Simulation summary

NaGdSe2 (space group R-3m) was studied in r2SCAN+rVV10, where its volume per atom equals 25.6 Å^3/atom.
Within DFT-r2SCAN, β-Y2NCl3 (space group C2/m) is found to have a volume per atom of 23.0 Å^3/atom. In the lab, it shows a volume of 21.86 Å³/atom (diffraction).
Within r2SCAN+rVV10, BaGa2GeSe6 (space group P1) is found to have a volume per atom of 26.5 Å^3/atom.
Within DFT-r2SCAN, BiRh3O6 (space group Cmmm) is found to have a volume per atom of 11.8 Å^3/atom.